First-principles data

| compound | space group | case | theory | computed band gap [eV] | experiment |
|---|---|---|---|---|---|
| Rh3MnAs4 | Pm | - | HSE06 hybrid DFT | 0.00 | - |
| Bi2Si3O9 | P63/m | +1.5% biaxial strain in the (10-10) plane, other dimensions held | r2SCAN meta-GGA | 4.26 | - |
| InB7P6As2 | P3m1 | (0001)-plane biaxial strain: -1.6% | HSE06+D3(BJ) | 0.00 | - |
| In3TiSn2O6 | C2/m | - | HSE06 hybrid DFT | 0.00 | - |
| Ca5Pt4 | C2/m | (001)-plane biaxial strain: +1.5% | DFT (PBEsol) | 0.00 | - |
| CaTeO3 (calcium tellurite) | P2_1/c | - | HSE06 hybrid DFT | 4.77 | - |
| Sc2Al3BN6 | R3 | (0001)-plane biaxial strain: +3% | DFT (PBEsol) | 2.56 | - |
| CaZnSe2 | I-42d | - | PBEsol0 | 3.22 | - |
| MgPd5Zn2 | I4/mmm | - | HSE06 hybrid DFT | 0.00 | - |
| HfSi4C4Sn | Cm | (001)-plane biaxial strain: +1.5% | HSE06 hybrid DFT | 0.00 | - |
| PdS | P63/mmc | - | r2SCAN meta-GGA | 0.00 | PdS (P42/m): band gap 1.6 eV |
| In3AlNSb3 | P3m1 | - | HSE06 hybrid DFT | 0.00 | - |
| LiBaCa3B3N6 | R-3m | in the unit cell of LiBaSr3B3N6 | DD-r2SCANH | 4.14 | - |
| MgCuAgI4 | Aem2 | - | DD-r2SCANH | 4.01 | - |
| BaSrPt2Pb6 | Amm2 | - | DFT (PBEsol) | 0.00 | - |
| Ba3PbO5 | P-43m | - | DFT (PBEsol) | 0.62 | - |
| Sr3HfTiMnO9 | P3m1 | in the unit cell of Ba3HfTiMnO9 | DD-r2SCANH | 3.15 | - |
| Ba4PbO5 | I4 | - | DD-RSH-CAM | 4.08 | - |
| Hf4ZrTiS2Se10 | P1 | (001)-plane biaxial strain: +2% | HSE06+D3(BJ) | 1.01 | - |
| C40 titanium disilicide | P6_222 | under an applied pressure of 1.5 GPa | HSE06 hybrid DFT | 0.00 | TiSi2 (ε) at ambient pressure: band gap 0 eV (metallic, no gap) |
| BaMgPH | P4/nmm | in the unit cell of BaMgAsH | SCAN+rVV10 | 1.85 | - |
| C4H8N2O3 | P2_1 | under an applied pressure of 3 GPa | r2SCAN+D3(BJ) | 4.73 | C4H8N2O3 (P21) at ambient pressure: optical gap 4.95 eV (powder, 300 K, optical absorption onset) |
| Pt5AlGe | P4/mmm | in the unit cell of Pt5InGe | r2SCAN meta-GGA | 0.00 | - |
| TaVSn2Se8 | P-1 | - | PBEsol+DMFT | 0.00 | - |